Calculated properties

Crystal; Space group; Case; Theory; Remark; Result; expt.
Ca2MnTcO6; C2/m; -; r2SCAN meta-GGA; -; net moment 0.00 μB per atom; -
LuNi5; P6/mmm, no. 191; -; r2SCAN meta-GGA; -; energy of formation -0.30 eV per atom; -
CsCrTe2; R3m, no. 160; -; r2SCAN meta-GGA; -; energy of formation -0.79 eV per atom; -
KCdAs; P-6m2, no. 187; -; HSE06 hybrid DFT; -; calculated band gap 0.38 eV; -
Ag5Zn2Fe3O10; C2/m; -; r2SCAN meta-GGA; the magnetic order is undecided; net moment 0.14 μB per atom; -
La5Ni2Te2; Cmcm, no. 63; -; DFT (PBE); -; volume 28.8 Å³ per atom; -
Ba2SrWO6; C2/m; -; r2SCAN meta-GGA; -; "density 6.73 g/cm³; energy above competing phases -37 meV/atom; cohesive energy 6.08 eV/atom"; -
AuIn2; I4/mmm, no. 139; -; r2SCAN meta-GGA; -; "density 9.41 g/cm³; cohesive energy 2.93 eV/atom; states at Fermi level 0.314 per eV per atom"; AuIn2 (Fm-3m): density 10.3 g/cm³
Hf2Mo3Os; P63/mmc, no. 194; -; r2SCAN meta-GGA; -; energy of formation -0.27 eV per atom; -
Sc2RuB6; P6/mmm, no. 191; -; DFT (PBE); -; net moment 0.00 μB per atom; -
Li2FeF4; P-1, no. 2; -; r2SCAN meta-GGA; the magnetic order is undecided; net moment 0.34 μB per atom; -
KF; F-43m, no. 216; -; r2SCAN meta-GGA; -; volume 25.3 Å³ per atom; KF (Fm-3m): volume 19.11 Å³/atom (diffraction)
PdS6Br2; P-1, no. 2; -; rev-vdW-DF2; -; net moment 0.00 μB per atom; -
Pd2B; Pnma, no. 62; -; r2SCAN meta-GGA; -; net moment 0.00 μB per atom; -
Ti6N; P-31c, no. 163; -; r2SCAN meta-GGA; -; net moment 0.00 μB per atom; -
Mn2ReO6; P42/mnm, no. 136; -; r2SCAN meta-GGA; the magnetic order is undecided; "largest atomic moment 3.36 μB; magnetisation 1.12 T; size of the spin polarisation at Fermi level 100 %; lead of parallel spins over the best other order 2 meV per magnetic atom"; -
CsCuSe; P63/mmc, no. 194; gap: HSE06, wavelength: 589, thickness: 500; r²SCAN with independent particles and HSE06's gap, where absorption reaches 1 per μm; -; photon energy at which absorption reaches 1 per μm 1.49 eV; -
Sc2Co; I4/mcm; compare: mixture; BEEF-vdW; -; "formation energy in BEEF-vdW -0.243 eV per atom; spread of the formation energy over BEEF-vdW's ensemble 0.096 eV per atom; spread of the energy above the mixture of its competing phases 27 meV per atom; share of the ensemble in which it lies below the mixture of its competing phases 42 %"; formation enthalpy -80.2 kJ/mol, or -0.277 eV per atom (give or take 0.02, by direct synthesis calorimetry)
BaLu2O4; Pnma, no. 62; -; r2SCAN meta-GGA; -; net moment 0.00 μB per atom; -
Ag5AsSe4I2; Amm2, no. 38; -; r²SCAN+rVV10; -; "density 6.27 g/cm³; energy above competing phases 28 meV/atom; cohesive energy 2.86 eV/atom"; -
NbCo4Al3Ge; R3m, no. 160; -; r2SCAN meta-GGA; -; "largest atomic moment 0.91 μB; magnetisation 0.04 T; size of the spin polarisation at Fermi level 49 %; lead of parallel spins over the best other order -27 meV per magnetic atom"; -
Li2ReO4; Cmce, no. 64; -; r2SCAN meta-GGA; -; net moment 0.00 μB per atom; -
Na3CoH6; Fm-3m; -; r2SCAN meta-GGA; -; volume 9.7 Å³ per atom; -
CsPtF4; P4/mmm, no. 123; -; r2SCAN meta-GGA; -; "density 5.98 g/cm³; energy above competing phases 143 meV/atom; cohesive energy 3.62 eV/atom; states at Fermi level 0.10 per eV per atom"; -
BaLu2ZnO5; Immm, no. 71; spin-paired calculation; DFT (PBE); -; "density 8.48 g/cm³; cohesive energy 5.78 eV/atom"; -
GeAsTe; P-3m1, no. 164; -; HSE06 hybrid DFT; -; calculated band gap 0.00 eV; -
LiBaBi; P63/mmc, no. 194; -; DFT (PBE); -; calculated least direct gap 0.65 eV; -
CsLuTa2O7; R3, no. 146; -; r2SCAN meta-GGA; -; volume 21.1 Å³ per atom; -
LiGe; I41/amd, no. 141; -; r2SCAN meta-GGA; -; calculated band gap 0.00 eV; -
Mg2PdF6; P-31m, no. 162; -; r²SCAN+rVV10; -; net moment 0.00 μB per atom; -
LiNbN2; Pnma; -; r2SCAN meta-GGA; -; "density 4.50 g/cm³; energy above competing phases -47 meV/atom; cohesive energy 5.54 eV/atom"; -
Au2MnGa; I4/mmm; -; r2SCAN meta-GGA; -; bulk modulus 117 GPa; -